We ran PBE on Zn5S2SeTe2 in I-4m2 and found that its unit-cell edge length a is 4.116 angstrom, its unit cell dimension c is 28.78 angstrom, its volumetric mass density is 4.939 g cm⁻³ and its mean nearest-neighbour (NN) spacing is 2.485 angstrom.
We ran PBEsol on ordered InP0.6As0.4 in R3m and found that its unit-cell edge length a is 4.216 angstrom, its unit cell dimension c is 51.65 angstrom, its volumetric mass density is 5.117 g cm⁻³ and its mean nearest-neighbour (NN) spacing is 2.568 angstrom.
We ran PBE on NiAuMg2 in P4/mmm and found that its unit-cell edge length a is 4.422 angstrom, its unit cell dimension c is 3.314 angstrom, its volumetric mass density is 7.796 g cm⁻³, its mean nearest-neighbour (NN) spacing is 2.763 angstrom, its d_min(Mg–first shell) is 2.763 angstrom and its longest Mg–neighbour distance in the first coordination sphere is 3.314 angstrom.
We ran r²SCAN on W3MoO12 in Amm2 (-2.4% uniaxial strain along [010]) and found that its unit-cell edge length a is 5.373 angstrom, its unit-cell edge length b is 10.37 angstrom, its unit cell dimension c is 8.017 angstrom, its volumetric mass density is 6.243 g cm⁻³, its mean nearest-neighbour (NN) spacing is 1.814 angstrom and its d_min(O–first shell) is 1.717 angstrom.
We ran PBEsol on CoPd in Pm and found that its unit-cell edge length a is 4.552 angstrom, its unit-cell edge length b is 2.636 angstrom, its unit cell dimension c is 8.619 angstrom, its volumetric mass density is 10.79 g cm⁻³, its mean nearest-neighbour (NN) spacing is 2.531 angstrom and its β (conventional cell) is 100.2 deg.
We ran PBEsol on Sn2GeSiO8 in P2/m and found that its unit-cell edge length a is 4.545 angstrom, its unit-cell edge length b is 3.009 angstrom, its unit cell dimension c is 9.105 angstrom, its volumetric mass density is 6.218 g cm⁻³, its mean nearest-neighbour (NN) spacing is 1.883 angstrom and its β (conventional cell) is 91.26 deg.
We ran PBEsol on half-Heusler MgAuSn in F-43m and found that its unit-cell edge length a is 6.419 angstrom, its volumetric mass density is 8.538 g cm⁻³, its mean nearest-neighbour (NN) spacing is 2.780 angstrom, its d_min(Sn–first shell) is 2.780 angstrom and its longest Sn–neighbour distance in the first coordination sphere is 2.780 angstrom. In the lab, it shows a = 6.41 Å (filled zinc blende type).
When Cs2Nb2I3Br3 in Amm2 (+0.5% biaxial strain in the (001) plane) is calculated with LDA, the unit-cell edge length a is 5.779 angstrom, the unit-cell edge length b is 8.027 angstrom, the unit cell dimension c is 14.02 angstrom, the volumetric mass density is 5.476 g cm⁻³, the mean nearest-neighbour (NN) spacing is 2.869 angstrom and the d_min(Br–first shell) is 2.669 angstrom.
We ran PBE+D3(BJ) on Mo2S2SeTe in Pm and found that its unit-cell edge length a is 5.621 angstrom, its unit-cell edge length b is 3.262 angstrom, its unit cell dimension c is 12.86 angstrom, its volumetric mass density is 6.518 g cm⁻³, its mean nearest-neighbour (NN) spacing is 2.472 angstrom and its β (conventional cell) is 90.53 deg.
We ran r²SCAN on Pb2HgSn2Te5 in P4mm (-1% biaxial strain in the (001) plane) (remark: doubtful: the k-mesh, or the interpolation on it, may be too coarse) and found that its unit-cell edge length a is 4.404 angstrom.
We ran PBEsol on Ge2SiC in Pmm2 (under 2.5 GPa) and found that its unit-cell edge length a is 3.514 angstrom, its unit-cell edge length b is 3.568 angstrom, its unit cell dimension c is 15.50 angstrom, its volumetric mass density is 4.751 g cm⁻³, its mean nearest-neighbour (NN) spacing is 2.140 angstrom and its d_min(Si–first shell) is 2.288 angstrom.
When cubic LaAlO3 in Pm-3m is calculated with PBE, the unit-cell edge length a is 3.812 angstrom, the volumetric mass density is 6.409 g cm⁻³ and the mean nearest-neighbour (NN) spacing is 2.064 angstrom. In the lab, it shows a = 3.79 Å (E2_1 (perovskite type), listed as cubic, diffraction). In the lab, LaAlO3 (pseudocubic perovskite, R-3c) shows a density of 6.51 g/cm³ (single crystal, 298 K).
We ran PBE on LiGaAsCl in I212121 (-2% biaxial strain in the (010) plane) and found that its unit-cell edge length a is 5.841 angstrom, its unit-cell edge length b is 6.109 angstrom, its unit cell dimension c is 10.32 angstrom, its volumetric mass density is 3.373 g cm⁻³, its mean nearest-neighbour (NN) spacing is 2.417 angstrom and its d_min(Ga–first shell) is 2.388 angstrom.
We ran PBE+U on TlMnZrF7 in Cmcm and found that its unit-cell edge length a is 6.771 angstrom, its unit-cell edge length b is 11.18 angstrom and its unit cell dimension c is 8.388 angstrom.
We ran PBE on GaAlO3 in R32 (uniaxially strained by +2.4% along [0001]) and found that its unit-cell edge length a is 4.918 angstrom, its unit cell dimension c is 13.69 angstrom, its volumetric mass density is 5.028 g cm⁻³, its mean nearest-neighbour (NN) spacing is 1.920 angstrom, its d_min(Al–first shell) is 1.894 angstrom and its longest Al–neighbour distance in the first coordination sphere is 2.013 angstrom.
We ran PBE on MoPdGe in P-62m and found that its unit-cell edge length a is 6.391 angstrom, its unit cell dimension c is 3.933 angstrom, its volumetric mass density is 9.847 g cm⁻³, its mean nearest-neighbour (NN) spacing is 2.513 angstrom, its d_min(Ge–first shell) is 2.422 angstrom and its longest Ge–neighbour distance in the first coordination sphere is 2.652 angstrom.
When HfZrNbN3 in P3m1 is calculated with PBEsol, the unit-cell edge length a is 3.160 angstrom, the unit cell dimension c is 7.762 angstrom, the volumetric mass density is 10.01 g cm⁻³, the mean nearest-neighbour (NN) spacing is 2.220 angstrom, the d_min(N–first shell) is 2.206 angstrom and the longest N–neighbour distance in the first coordination sphere is 2.287 angstrom.
When PbSi3C2Ge2 in Cm (+1% isotropic strain within the (001) plane) is calculated with PBEsol, the unit-cell edge length a is 11.07 angstrom, the unit-cell edge length b is 3.111 angstrom, the unit cell dimension c is 8.572 angstrom, the volumetric mass density is 5.278 g cm⁻³, the mean nearest-neighbour (NN) spacing is 2.105 angstrom and the d_min(Si–first shell) is 1.846 angstrom.
When NiSi in Pmmn is calculated with PBEsol, the unit-cell edge length a is 2.956 angstrom, the unit-cell edge length b is 3.272 angstrom, the unit cell dimension c is 4.676 angstrom, the volumetric mass density is 6.372 g cm⁻³, the mean nearest-neighbour (NN) spacing is 2.333 angstrom and the min. NN distance for Ni is 2.333 angstrom. Experimentally, it has a = 3.027 Å (powder XRD, on the paper's own axes). Experimentally, NiSi (B31 (MnP type), Pnma) has a density of 5.86 g/cm³.
We ran PBEsol on LuScSi2O7 in C2 (+1.5% biaxial strain in the (001) plane) and found that its unit-cell edge length a is 6.694 angstrom, its unit-cell edge length b is 8.746 angstrom, its unit cell dimension c is 4.636 angstrom, its volumetric mass density is 4.865 g cm⁻³, its mean nearest-neighbour (NN) spacing is 1.731 angstrom and its d_min(Si–first shell) is 1.637 angstrom.
When NiN6H12O4 in C2/m (uniaxially strained by +1.2% along [010]) is calculated with r2SCAN+rVV10, the unit-cell edge length a is 10.43 angstrom, the unit-cell edge length b is 6.662 angstrom, the unit cell dimension c is 5.742 angstrom, the volumetric mass density is 2.010 g cm⁻³, the mean nearest-neighbour (NN) spacing is 1.128 angstrom and the d_min(H–first shell) is 1.020 angstrom. As measured, NiN6H12O4 (C2/m) has a = 10.628, b = 6.887, c = 5.974 Å (single crystal, 295 K, single-crystal X-ray diffraction, on the paper's own axes). As measured, unstrained NiN6H12O4 (trans, monoclinic, C2/m) has a density of 1.82 g/cm³ (295 K).
When Na2CoSnO4 in C2/m is calculated with r²SCAN, the unit-cell edge length a is 10.81 angstrom, the unit-cell edge length b is 3.114 angstrom, the unit cell dimension c is 5.461 angstrom, the volumetric mass density is 5.275 g cm⁻³, the mean nearest-neighbour (NN) spacing is 2.157 angstrom and the β (conventional cell) is 99.85 deg.
When CdMnTe2 in Cm is calculated with PBEsol, the unit-cell edge length a is 7.668 angstrom, the unit-cell edge length b is 4.505 angstrom, the unit cell dimension c is 7.712 angstrom, the volumetric mass density is 5.581 g cm⁻³, the mean nearest-neighbour (NN) spacing is 2.697 angstrom and the β (conventional cell) is 109.3 deg.
We ran PBE on HfZr2Ti2N5 in I4/mmm (+1.2% isotropic strain within the (110) plane) and found that its unit-cell edge length a is 3.169 angstrom, its unit cell dimension c is 22.67 angstrom, its volumetric mass density is 7.685 g cm⁻³, its mean nearest-neighbour (NN) spacing is 2.219 angstrom, its d_min(Ti–first shell) is 2.223 angstrom and its longest Ti–neighbour distance in the first coordination sphere is 2.262 angstrom.
We ran PBEsol on TiWSi4 in F222 (+0.8% isotropic strain within the (001) plane) and found that its unit-cell edge length a is 4.691 angstrom, its unit-cell edge length b is 8.259 angstrom, its unit cell dimension c is 8.503 angstrom, its volumetric mass density is 6.937 g cm⁻³, its mean nearest-neighbour (NN) spacing is 2.503 angstrom and its d_min(Ti–first shell) is 2.540 angstrom.
When RuCo5 in P2/m (-0.5% uniaxial strain along [010]) is calculated with PBE, the unit-cell edge length a is 4.405 angstrom, the unit-cell edge length b is 2.516 angstrom, the unit cell dimension c is 6.197 angstrom, the volumetric mass density is 9.566 g cm⁻³, the mean nearest-neighbour (NN) spacing is 2.484 angstrom and the d_min(Co–first shell) is 2.463 angstrom.
We ran PBE on MgCd5S3Te3 in Pm (+1.2% isotropic strain within the (001) plane) and found that its unit-cell edge length a is 7.695 angstrom, its unit-cell edge length b is 4.459 angstrom, its unit cell dimension c is 10.64 angstrom, its volumetric mass density is 4.848 g cm⁻³, its mean nearest-neighbour (NN) spacing is 2.630 angstrom and its d_min(Mg–first shell) is 2.487 angstrom.
When CaCdAsBr in Pmm2 (at 1 GPa) is calculated with r²SCAN, the unit-cell edge length a is 4.673 angstrom, the unit-cell edge length b is 5.032 angstrom, the unit cell dimension c is 5.637 angstrom, the volumetric mass density is 3.850 g cm⁻³ and the mean nearest-neighbour (NN) spacing is 2.681 angstrom.
When Tm3Fe13B2 in P6/mmm is calculated with PBE, the unit-cell edge length a is 4.993 angstrom and the unit cell dimension c is 10.98 angstrom.
When CoCuSi4 in R-3m (+3% biaxial strain in the (0001) plane) is calculated with PBEsol, the unit-cell edge length a is 3.969 angstrom, the unit cell dimension c is 18.39 angstrom, the volumetric mass density is 4.664 g cm⁻³, the mean nearest-neighbour (NN) spacing is 2.332 angstrom, the d_min(Si–first shell) is 2.270 angstrom and the longest Si–neighbour distance in the first coordination sphere is 2.811 angstrom.
We ran PBE on cubic MgZrF6 (under 10 GPa) and found that its unit-cell edge length a is 7.784 angstrom, its volumetric mass density is 3.232 g cm⁻³, its mean nearest-neighbour (NN) spacing is 1.917 angstrom, its d_min(Mg–first shell) is 1.907 angstrom, its longest Mg–neighbour distance in the first coordination sphere is 1.907 angstrom and its volume strain εV is -9.792 %.
When Bi2Mn2O3Se2 in I4/mmm is calculated with PBE (remark: not the ground state), the unit-cell edge length a is 4.026 angstrom, the unit cell dimension c is 19.38 angstrom, the volumetric mass density is 7.759 g cm⁻³, the mean nearest-neighbour (NN) spacing is 2.333 angstrom, the d_min(Bi–first shell) is 2.364 angstrom and the longest Bi–neighbour distance in the first coordination sphere is 2.364 angstrom.